tetragonal Ag2Y (I4/mmm) by r2SCAN+rVV10 => volume 21 Å³ per atom
TbB2 (P6/mmm) by BLYP => volume 13 Å³ per atom [experiment: volume = 12.20 Å³/atom (diffraction)]